Calculations on CuAgSb2Se4 [P2_1/c] with r2SCAN meta-GGA yield a V/N of 25.7 Å³ per atom. Calculations on BeTb2Ge2 [P4/mbm] with r2SCAN meta-GGA yield a V/N of 20.2 Å³ per atom. Calculations on MgGeAs2 [Pna2_1] with r2SCAN meta-GGA yield a V/N of 24.7 Å³ per atom. With HSE06 hybrid DFT, we obtain for CaO [P6_3/mmc] a V/N of 13.9 Å³ per atom. As measured, CaO (Fm-3m) has a volume of 13.95 Å³/atom (298 K, diffraction). Calculations on Ir3GeTe [P4/nmm] with r²SCAN+rVV10 yield a V/N of 19.0 Å³ per atom. Calculations on CuV2O6 [P21/c] with r²SCANh yield a V/N of 9.9 Å³ per atom. With r2SCAN meta-GGA, we obtain for Zr6CN5 [P-31m] a V/N of 12.2 Å³ per atom. Calculations on Mn4CoN5 [I4/m] with r2SCAN meta-GGA yield a V/N of 8.9 Å³ per atom. Calculations on Ca2Sb2Te2S3 [P-3m1] with r²SCAN+rVV10 yield a V/N of 27.0 Å³ per atom. Calculations on LiZn3AlO8H8Br4Cl2 [P1] with r²SCAN+rVV10 yield a V/N of 13.6 Å³ per atom. With r2SCAN meta-GGA, we obtain for Ti5MgO8 [F-43m] a V/N of 10.9 Å³ per atom. Calculations on TmHF2 [Pnma] with r2SCAN meta-GGA yield a V/N of 11.3 Å³ per atom.